First-principles data

We ran r2SCAN on a Ti2VO4(211) slab (Fdd2) and found that its surface energy is 1.6 J/m2.
We ran r2SCAN on Ca2V2O7 (C2/m) and found that its volume is 15 Å³/atom.
We ran r2SCAN on Gd3AlTa12O36 (Cm) and found that its volume is 13 Å³/atom.
When Gd2Ni2Zn (P4/mbm) is calculated with r2SCAN, the shear modulus is 28 GPa and the Young's modulus is 75 GPa.
When Sc5AsSe5 (C2/m) is calculated with r2SCAN+rVV10, the elongation of the equilibrium shape is 1.03, the flatness of the equilibrium shape is 1.11, the share of the equilibrium shape on its main form of face is 36 %, the mean surface energy of the equilibrium shape is 0.709 J/m², the formation energy of a 5 nm particle is -1.774 eV per atom and the sphericity of the equilibrium shape is 0.82.
We ran r2SCAN on HoCoGe (Pnma) (remark: 4f moments left out) and found that its largest atomic moment is 1.28 μB, its magnetisation is 0.00 T, its size of the spin polarisation at Fermi level is 0.00 % and its lead of parallel spins over the best other order is -65 meV per magnetic atom. As measured, it has a saturation moment per atom of 2.833 μB (polycrystal, 5 K, SQUID magnetization at 5 T).
When As4Se3 (Pnma) is calculated with HSE06+D3, the calculated band gap is 1.7 eV.
We ran r2SCAN on a NbBe8Sn7As16(100) slab (I-4) and found that its surface energy is 0.8 J/m2.
When YAgW2O8 (C2/m) is calculated with r2SCAN, the net magnetic moment is 0.0 μB/atom.
When HfMn3 (P3m1) is calculated with PBEsol, the shear modulus is 69 GPa and the Young's modulus is 186 GPa.
When a BiSc6Se3(10-3) slab (P2_1/m) is calculated with r2SCAN, the surface energy is 0.8 J/m2.
When a CaSb2O6(201) slab (P4_2/mnm) is calculated with r2SCAN, the surface energy is 1.1 J/m2.
We ran PBEsol on rocksalt YSb and found that its volume is 29 Å³/atom. Measurements on it find a volume of 29.28 Å³/atom (diffraction).
We ran r2SCAN on an Er3Pd8Sb4(110) slab (Fm-3m) and found that its surface energy is 1.1 J/m2.
We ran r2SCAN on Hf5Pb3B (P63/mcm) and found that its volume is 21 Å³/atom.
When AgHg2InSe4 (I-42m) is calculated with r2SCAN+rVV10, the density is 6.89 g/cm³, the energy above competing phases is 13 meV/atom and the cohesive energy is 2.63 eV/atom.
We ran HSE06+D3 on SiSe2 (Ibam) and found that its formation energy is -0.5 eV/atom. Experiment gives SiSe2 (Ibam) a formation enthalpy of -180 kJ/mol (298 K, thermochemical tables).
We ran r2SCANh on Ba3Sr4O7 (Immm) and found that its calculated least direct gap is 3.65 eV, its density is 5.50 g/cm³ and its energy above competing phases is 37 meV/atom.
We ran r2SCAN+rVV10 on CdBe4Te5 (I-4m2) and found that its calculated least direct gap is 2.10 eV.
When double perovskite Ba2MgUO6 is calculated with r2SCAN, the electronic permittivity by r2SCAN is 4.07.
We ran r2SCAN on an ordered Ni3Sn0.5Si0.5(111) slab (P4/mmm) and found that its surface energy is 2.0 J/m2.
When ScNiB2 (Pnma) is calculated with r2SCAN, the net magnetic moment is 0.0 μB/atom.
When La5Ge3 (P6_3/mcm) is calculated with r2SCAN, the largest atomic moment is 0.25 μB, the magnetisation is 0.12 T, the size of the spin polarisation at Fermi level is 39 % and the lead of parallel spins over the best other order is 9 meV per magnetic atom.
We ran HSE06 on FeSi-type RuSi (P2_13) and found that its complexity factor of the holes in HSE06 is 3.0, its hole mass in HSE06, in the lightest direction is 1.26 mₑ, its hole mass in HSE06, in the heaviest direction is 1.26 mₑ, its least vertical distance from the holes' band to the next, near its edge, in HSE06 is 0.33 eV, its assured complexity factor of the holes in HSE06 is 3.0 and its assured density-of-states mass of the holes in HSE06 is 2.61 mₑ.